DFT results

At the MACE-MPA-0 (machine-learned potential) level, Na2TlPO4 in I-42m shows an average volume per atom of 15.2 A^3/atom. At the HSE06 hybrid DFT level, monoclinic BeTlBr$_{3}$ in #12 shows a theoretical E$_{g}$ (direct) of 4.848 eV and a reciprocal of the direction-averaged inverse hole effective mass of 1.452 m0. At the r2SCAN meta-GGA level, substitutional Sr on the Rb site in orthorhombic RbGaH$_{2}$ in #62 (1 of 16 replaced) shows an a-axis length of 7.458 Å, a lattice parameter b of 4.557 Å, a c of 9.299 Å, an average of the 8 shortest interatomic distances from the doping site of 2.780 Å and a per-atom volume change ΔV/V$_{0}$ of -0.481 %. At the DFT (PBEsol) level, the (100) surface of Co3Ga in I4/mmm (3.6 Å film) shows a DOS near E$_{F}$ (about ±0.2 eV) of 1.097 states/eV per atom, a spin polarization near the Fermi level of -52.64 % and a maximum spin magnetic moment on a single atom of 1.680 μB. According to HISS, substitutional Co on the Mo site in scheelite-type calcium molybdate (1 of 4 replaced) (remark: doubtful) has a theoretical largest energy gap near the Fermi level of 2.670 eV. When undoped CaMoO4 (I41/a) is measured, the band gap is 4.76 eV (single crystal, optical absorption edge). At the DFT (PBEsol) level, the (100) surface plane of tetragonal Li$_{2}$SrSnSe$_{4}$ in #121 (film 3.5 angstroms in thickness) shows a theoretical E$_{g}$ of 2.02 eV. At the r2SCAN meta-GGA level, substitutional Sc on the La site in tetragonal La$_{2}$BiO$_{2}$ in #139 (1 of 10 replaced) shows a ΔE$_{sub}$ of 0.68 eV. At the DFT (PBEsol) level, Y4InSe3 in I4/mmm shows a lowest zone-center optical phonon frequency (negative if imaginary) of 71.47 cm⁻¹. At the HSE06 hybrid DFT level, a film with its surfaces parallel to the (010) planes of La$_{5}$FeAg$_{2}$ (film thickness ~12 Å, plane indexed on the ordered lattice, Ce replacing the outermost La atoms) shows a DOS near E$_{F}$ (about ±0.2 eV) of 0.789 states/eV per atom. At the r2SCAN+SOC level, a neutral Ge interstitial in WPt2Ge3 in Pmc21 (24-atom cell) shows a DOS near E$_{F}$ (about ±0.4 eV) of 0.309 states/eV per atom. According to r2SCAN meta-GGA, monoclinic Hf$_{18}$Zr$_{6}$N$_{11}$F in #8 has an a-axis length of 11.84 Å, a lattice parameter b of 9.730 Å and a c of 11.23 Å. According to r2SCANh, Ga4SSeTe4 in Cm, monoclinic (remark: doubtful: it includes the strain energy of another functional's geometry) has a ΔE$_{mix}$ vs. Imm2 Ga$_{2}$SeTe$_{2}$ and Imm2 Ga$_{2}$STe$_{2}$ of 0.704 meV/atom. According to DFT (PBEsol), rhombohedral La$_{6}$IrO$_{12}$ in #148 has a maximum spin magnetic moment on a single atom of 1.296 μB. According to HSE12, the (010) surface of MgCu2SiSSe3 in Cm (11.9 Å film) has a theoretical E$_{g}$ of 2.97 eV. According to DFT (PBEsol), tetragonal Ti$_{2}$VSn in #123 (remark: without LO-TO splitting) has a maximum zone-center phonon frequency (no LO-TO splitting) of 285 cm⁻¹. At the r2SCAN+D3(BJ)-ATM level, the (110) surface plane of tetragonal rubidium aluminate (RbAlO$_{2}$) in #122 (film 4.0 angstroms in thickness) shows a surface energy γ of 1.33 J/m^2.